We ran GFN1-xTB (tight binding) on orthorhombic V₄ZrN₅ in Immm, #71 (uniaxial strain ∥ [100]: +1.2%) and found that its volume is 8.6 Å³/atom. We ran PET-OMAD-S (machine-learned potential) on tetragonal Zr₂CN in P4/mmm, #123 and found that its volume is 12.2 Å³/atom. We ran r²SCAN on tetragonal Ti₂PbSrO₆ in I4mm, #107 and found that its volume is 12.3 Å³/atom. When Rh2Ni3Al10 in P4/mmm (+3% biaxial strain in the (001) plane) is calculated with PBEsol, the volume is 16.3 Å³/atom. When rhombohedral CoRu in R3̄m, #166 is calculated with r²SCAN, the volume is 12.5 Å³/atom. When rhombohedral Mn₂Cd₃Te₅ in R3̄m, #166 is calculated with MACE-MPA-0 (machine-learned potential) (remark: not the ground state), the volume is 27.3 Å³/atom. When SnMoS2Se2 in P3m1 (+1.6% biaxial strain in the (0001) plane) is calculated with PBE+D3(BJ), the volume is 21.1 Å³/atom. When trigonal ordered Ge₀.₇₅Si₀.₂₅ in P3m1, #156 is calculated with GFN1-xTB (tight binding), the volume is 23.7 Å³/atom. When trigonal CuLiIBr in P3m1, #156 is calculated with r²SCAN, the volume is 26.7 Å³/atom. Experiment gives unstrained SiO2 (P3221) a volume of 12.55 Å³/atom (diffraction). When low quartz (SiO₂) (uniaxial strain ∥ [11̄00]: -1.5%) is calculated with PBEsol, the volume is 12.7 Å³/atom. When CdAl2CSi in P3m1 (at 3 GPa) is calculated with PW91, the volume is 17.0 Å³/atom. When orthorhombic ordered Zn₀.₇₅Hg₀.₂₅S₀.₂₅Te₀.₇₅ in Pmm2, #25 is calculated with PBEsol, the volume is 27.1 Å³/atom. When orthorhombic ordered In₀.₂₅Ga₀.₇₅N in Amm2, #38 is calculated with PBE, the volume is 12.8 Å³/atom. We ran rigid-ion Morse (force field) on trigonal ordered Mg₀.₂₅Zn₀.₇₅O in P3m1, #156 (uniaxial strain ∥ [0001]: -3%) and found that its volume is 11.6 Å³/atom. We ran Tersoff (force field) on rhombohedral Ge₅Si₉ in R3m, #160 ((0001) in-plane biaxial strain of -4.5%) and found that its volume is 19.6 Å³/atom. When orthorhombic ordered Mg₀.₂₅Cd₀.₂₅Zn₀.₅O in Amm2, #38 ((001) in-plane biaxial strain of +2.4%) is calculated with PBE, the volume is 14.4 Å³/atom. We ran r²SCAN on rhombohedral SbTiO₃ in R3m, #160 and found that its volume is 13.7 Å³/atom. We ran rigid-ion Morse (force field) on hexagonal ZrBaSi₃O₉ in P6̄c2, #188 and found that its volume is 14.7 Å³/atom. Experiment gives unstrained VSrKO4 (Pnma) a volume of 15.30 Å³/atom (diffraction). We ran PET-OMAD-S (machine-learned potential) on orthorhombic VSrKO₄ in Pnma, #62 ((100) in-plane biaxial strain of +3%) and found that its volume is 15.8 Å³/atom. When Li2IrO3 in C2/m (+3% uniaxial strain along [001]) is calculated with SevenNet-0 (machine-learned potential), the volume is 13.5 Å³/atom. When Pd5PtGe3 in Amm2 (+3% biaxial strain in the (001) plane) is calculated with PET-OMAD-S (machine-learned potential), the volume is 15.2 Å³/atom. We ran GFN1-xTB (tight binding) on W4S7Se in Pm and found that its volume is 17.3 Å³/atom. In the lab, MnCO3 (R-3c) shows a volume of 10.32 Å³/atom (diffraction). We ran PBEsol on rhodochrosite (MnCO3) in R-3c (remark: not the ground state) and found that its volume is 10.1 Å³/atom. We ran PBEsol on hexagonal IrHf₃ in P6₃/mmc, #194 (at a pressure of 5 GPa) and found that its volume is 18.4 Å³/atom.